DFT results

formula	symmetry	case	method	remark	result	lab value
NaAgCdS₂	P3m1, No. 156	-	r2SCAN+rVV10	-	bulk modulus K 41 GPa	-
Ta4N5	I4/m	(130) surface	r2SCAN	-	surface energy per unit area 1.57 J/m2	-
Ti₆SiC₄	Cmcm, No. 63	-	r2SCAN	-	bulk modulus K 205 GPa	-
V₃Si₂O₈	P2₁/c, No. 14	-	HSE06	-	calculated Eg 0.65 eV	-
Ca₄MnO₅	I4/m, No. 87	-	PBEsol+DMFT at 600 K, paramagnetic	-	maximum DMFT instantaneous local moment √⟨m_z²⟩ 4.88 Bohr magnetons; largest PM-state long-lived site magnetic moment along one axis calculated with DMFT 4.86 Bohr magnetons; paramagnetic bandgap Eg calculated with DMFT 4.55 eV	-
spinel MgSc₂S₄	-	-	the RPA on the volume (on r2SCAN's orbitals)	-	V0 (RPA) 21.36 A^3/atom	volume 21.43 Å³/atom (diffraction)
K6Co2O5	P42/mnm	-	HSE06	-	calculated minimum direct band gap 2.92 eV	-
chalcopyrite LiInSe₂	-	-	G0W0@r2SCAN, before the exciton	-	calculated G0W0 band gap without excitonic effects 3.10 eV	-
Hf₂NiSi₂	C2/m, No. 12	-	r2SCAN	-	bulk modulus K 176 GPa	-
Ni₄B₃	Pnma, No. 62	-	r2SCAN	-	E_f -0.28 eV per atom	formation enthalpy -179.1 kJ/mol, or -0.2652 eV/atom (orthorhombic, 298 K)
ZrSnTe₄	Cmc2₁, No. 36	-	r2SCAN+rVV10	-	E_f -0.64 eV per atom	-
K₃HSe₂O₈	C2/c, No. 15	-	r2SCAN	-	elastic shear modulus 14 GPa; Young's modulus 35 GPa	-
MoAlGe	Fdd2, No. 43	reaction: uptake_S	the RPA on a reaction (on r2SCAN's orbitals, with some energies from r2SCAN)	with the correction of another form of a product	energy released on reaction with solid S (RPA) 1.89 eV per S atom	-
Rb₂MoS₄	Pnma, No. 62	-	AMSET (on r2SCAN's bands)	-	electron mobility in the cell 5.0 cm²/Vs; hole drift mobility in the PV cell 2.7 cm²/Vs	-
Mg₃NF₃	Pm-3m, No. 221	-	r2SCAN	-	net magnetic moment μ 0.00 Bohr magnetons per atom	-
Cu₅Cr₂O₁₀	P-1, No. 2	-	a test of r2SCAN+U's magnetic order (no splitting calculated)	not an altermagnet	HSE06 mean altermagnetic band splitting 0.000 eV	-